{"formula": "ordered W0.25Mo0.75Se0.25Te1.75", "sg": "P3m1", "case": "(0001) plane strained biaxially by +1.5%", "xc": "PBE0@PBE", "calculated energy gap [eV]": 1.47}
{"formula": "GaYP2", "sg": "P3m1", "xc": "PBE", "calculated energy gap [eV]": 0.70}
{"formula": "PbSrNb2O6", "sg": "P4/mmm", "case": "-1.2% biaxial strain in the (001) plane", "xc": "r²SCAN", "unit cell dimension a [Å]": 3.994, "lattice parameter c [Å]": 8.188, "calculated density [g/cm3]": 7.329, "nearest-neighbor distance averaged over all atoms [Å]": 2.172, "minimum distance from Pb to its nearest neighbors [Å]": 2.824, "longest Pb–neighbour distance in the first coordination sphere [Å]": 2.899}
{"formula": "LuYCe2O6", "sg": "Pm", "xc": "PBE", "maximum local spin moment [Bohr magnetons]": 0.918}
{"formula": "GaIn2YO6", "sg": "R3", "case": "-1% strain applied along the [1-100] axis", "xc": "PET-OMat-S+D3(BJ) (machine-learned potential)", "cell volume per atom [Å³ per atom]": 12.4}
{"formula": "BaSr2Mn3O9", "sg": "P-3m1", "xc": "PET-OMat-S (machine-learned potential)", "remark": "not the ground state", "cell volume per atom [Å³ per atom]": 12.1}
{"formula": "WTe2", "case": "sheet", "xc": "PBE", "density of states within about 0.2 eV of the Fermi energy [states/eV per atom]": 0.155}
{"formula": "Sc2InN3", "sg": "P-3m1", "case": "on the lattice of Sc2GaN3", "xc": "PBE", "calculated energy gap [eV]": 0.99}
{"formula": "CdB2CSi", "sg": "Ima2", "case": "at a pressure of 9 GPa", "xc": "PBE", "cell volume per atom [Å³ per atom]": 12.3}
{"formula": "dhcp aluminum", "case": "at a pressure of 1.5 GPa", "xc": "PBEsol", "density of states within about 0.2 eV of the Fermi energy [states/eV per atom]": 0.400, "average Fermi velocity [10⁵ m/s]": 12.98}
{"formula": "ordered Ga0.5Al0.5Sb", "sg": "Pmn2_1", "xc": "r²SCAN", "conduction-band effective mass [m_0]": 0.16}
{"formula": "Ga2AlP2As", "sg": "P3m1", "xc": "PW91", "reciprocal of the direction-averaged inverse hole effective mass [m_0]": 0.173}
{"formula": "HfZrO4", "sg": "P-4m2", "case": "+2% uniaxial strain along [001]", "xc": "WC", "conduction-band effective mass [m_0]": 0.92}
{"formula": "Co2Si-type dinickel germanide", "case": "(010) plane strained biaxially by +1.5%", "xc": "PBE", "unit cell dimension a [Å]": 5.236, "lattice constant b [Å]": 3.779, "lattice parameter c [Å]": 7.383, "calculated density [g/cm3]": 8.641, "nearest-neighbor distance averaged over all atoms [Å]": 2.393, "minimum distance from Ni to its nearest neighbors [Å]": 2.377}
{"formula": "CdSnO3", "sg": "C2/m", "case": "-2.4% biaxial strain in the (100) plane", "experiment": "unstrained CdSnO3 (Pnma): band gap 3.0 eV (powder)", "xc": "LAK", "calculated energy gap [eV]": 1.39}
{"formula": "Cu7Ir", "sg": "P4/mmm", "case": "-0.75% strain applied along the [110] axis", "xc": "PBEsol", "⟨ε⊥⟩ [%]": 0.261}